Computed values

formula	space group	case	method	remark	result	experiment
bcc Cs	-	-	PBEsol	-	volume 108.4 Å³/atom	volume = 111.66 Å³/atom (78 K, diffraction)
orthorhombic TiZrBa2O6	Amm2, orthorhombic	uniaxially strained by +1% along [100]	PBE	-	me* 0.75 m₀	-
KNbO3	Amm2	-0.75% biaxial strain in the (100) plane	PET-OMat-S (machine-learned potential)	-	volume 13.6 Å³/atom	unstrained KNbO3 (Amm2): volume = 12.94 Å³/atom (diffraction)
tetragonal Au6PdPt	P4/mmm, tetragonal	under biaxial strain of +1.2% in the (001) plane	PBE	doubtful	elastic strain energy 0.782 meV/atom	-
orthorhombic Au3InO2	Pmma, orthorhombic	-	WC	doubtful: it includes the strain energy of another functional's geometry	formation energy -0.04 eV atom⁻¹	-
ZnO	-	under biaxial strain of +3% in the (11-20) plane	PET-OMAD-S (machine-learned potential)	-	elastic strain energy 12.13 meV/atom; avg. in-plane stress (+ = tension) 5.694 GPa	-
BaCaYNbO6	F-43m	-	MACE-MPA-0 (machine-learned potential)	-	formation energy -3.09 eV atom⁻¹	-
GeSi3C3Sn	P3m1	+1% uniaxial strain along [1-100]	PBE+D3(BJ)	-	calculated E_gap 0.00 eV	-
triclinic NiBa2Se3O9	P-1, triclinic	-	r2SCAN	-	highest spin moment of any atom 1.690 μB	-
tetragonal GaInPAs	P-4m2, tetragonal	(110) in-plane biaxial strain of -3.6%, no out-of-plane cell relaxation	PBE	without LO-TO splitting	maximum zone-center phonon frequency (no LO-TO splitting) 354 cm⁻¹	-
MnAu	Pm-3m	-	PBEsol	not the ground state	density of states within about 0.2 eV of the Fermi energy 0.630 states/eV per atom; mean Fermi velocity ⟨vF⟩ 6.031 10⁵ m/s; DOS spin polarization near EF -50.65 %; highest spin moment of any atom 3.807 μB	MnAu (CsCl type, tetragonally distorted at room temperature, P4/mmm): ordered moment = 4.6 μB (for Mn, extrapolated to 0 K)
orthorhombic Ni4Pt2FeCo	Pmmm, orthorhombic	-	LDA	-	formation energy -0.07 eV atom⁻¹	-
monoclinic NiPtSi2	Pm, monoclinic	-	SCAN	doubtful: it includes the strain energy of another functional's geometry	formation energy -0.67 eV atom⁻¹	-
trigonal HfSSe	P3m1, trigonal	-	MACE-MPA-0+D3(BJ) (machine-learned potential)	without LO-TO splitting	maximum zone-center phonon frequency (no LO-TO splitting) 308 cm⁻¹	-
hexagonal La2O3	P-3m1	+1% biaxial strain in the (0001) plane	PBE	-	lattice parameter along the a axis 3.977 Å; c lattice constant 6.108 Å; crystallographic density Dx 6.466 g/cm3; average nearest-neighbor distance 2.458 Å; min. O–1NN distance 2.386 Å; maximum first-shell bond length around oxygen 2.748 Å	La2O3 (P-3m1 lanthanum oxide): a = 3.937, c = 6.132 Å (powder XRD); unstrained La2O3 (hexagonal, P-3m1): density = 6.51 g/cm³ (X-ray)
tetragonal GaAlCuSe4	I-4, tetragonal	-	PET-MAD-S 1.6 (machine-learned potential)	-	volume 23.6 Å³/atom	-